Formula & Space group & System & experiment & Theory & Remark & Result \\
\hline
GeSi9C4 & #8 & - & - & PET-MAD-S 1.6 (machine-learned potential) & - & volume per atom 14.0 A^3/atom \\
Al2ScAs3 & #187 & on the lattice of ScAl2P3 & - & PBEsol & - & DOS near E_F (about ±0.2 eV) 0.231 states/eV per atom \\
Hg6S2Se3Te & #156 & -2% biaxial strain in the (0001) plane & - & PBEsol & - & calculated VBM–CBM gap 0.00 eV \\
LaScO3 & C2/m & - & - & PBE & doubtful & electron effective mass m* 2.89 mₑ \\
RbKNb2O6 & P4/mmm & - & - & TPSS & - & electron effective mass m* 0.39 mₑ \\
CrMo6WN8 & #6 & +1% biaxial strain in the (001) plane & - & PBE & - & DOS near E_F (about ±0.4 eV) 0.467 states/eV per atom \\
3C-SiC & - & +3% biaxial strain in the (111) plane & unstrained SiC (3C, F-43m): band gap 2.2 eV (298 K) & PBE0@PBE & - & calculated VBM–CBM gap 2.73 eV \\
GeF4 & I4/mmm & at 2 GPa & GeF4 (I-43m) at ambient pressure: volume 16.50 Å³/atom (diffraction) & PET-MAD-S 1.6+D3(BJ) (machine-learned potential) & - & volume per atom 10.8 A^3/atom \\
Nb3YC3 & #187 & -3% biaxial strain in the (0001) plane & - & PBE & - & DOS near E_F (about ±0.2 eV) 0.521 states/eV per atom; energy relative to the unstrained structure 29.74 meV/atom; mean biaxial stress (tension positive) -10.39 GPa \\
TiSiO4 & F-43m & - & - & r2SCAN & doubtful & orientationally averaged effective hole mass (harmonic average) 1.650 mₑ \\
3R-MoS2 & R3m & +0.75% shear strain between [0001] and [11-20] & - & SevenNet-l3i5+D3(BJ) (machine-learned potential) & - & softest optical mode frequency at q = 0 (negative if unstable) 248.7 cm^-1 \\
Mg5STe4 & #160 & - & - & PBEsol & - & orientationally averaged effective hole mass (harmonic average) 0.473 mₑ \\